DFT results

With HSE, we obtain for ScBiO4 [No. 13] a computed energy band gap of 2.8 eV.

With HSE, we obtain for Dy2CaO4 [No. 227] (remark: 4f levels left out) a computed energy band gap of 5.7 eV.

Calculations on C4H4O4N4 [No. 33] with HSE yield a computed energy band gap of 3.4 eV.

Calculations on HfCa4P2Se3 [No. 166] with evGW0 yield a computed energy band gap of 1.0 eV.

Calculations on HfSi [Cmcm] with r²SCAN yield a computed energy band gap of 0.0 eV.

With r2SCANh, we obtain for LiMg2MnN4 [Pmn21] (no spin) a computed energy band gap of 1.7 eV.

Calculations on calcite-type indium borate with DD-r2SCANH with spin-orbit coupling yield a computed energy band gap of 6.3 eV. In the lab, it shows a band gap of 5.3 eV (calcite type, powder).

Calculations on ErMo15C8 [Cm] with r²SCAN (remark: 4f levels left out) yield a computed energy band gap of 0.0 eV.

Calculations on GeSiB5 [No. 8] with r²SCAN yield a computed energy band gap of 1.5 eV.

With HSE, we obtain for Cs5Y6CuSe12 [P321] a computed energy band gap of 2.3 eV.

With PBE0, we obtain for Ba7Ca8Ni(O2)16 [P1] a computed energy band gap of 4.5 eV.

With HSE, we obtain for CdZnPBr [I212121] a computed energy band gap of 2.3 eV.

With r2SCAN+rVV10, we obtain for Si2SeS3 [No. 137] a computed energy band gap of 1.8 eV.

With HSE, we obtain for HfMg2O4 [No. 91] a computed energy band gap of 6.6 eV.

Calculations on BiGdO3 [No. 148] with HSE yield a computed energy band gap of 3.9 eV. When BiGdO3 (fluorite-type cubic, Fm-3m) is measured, the band gap is 2.25 eV (powder, UV-Vis diffuse reflectance).

With DD-RSH-CAM with spin-orbit coupling, we obtain for CaSrSi [No. 62] a computed energy band gap of 0.8 eV.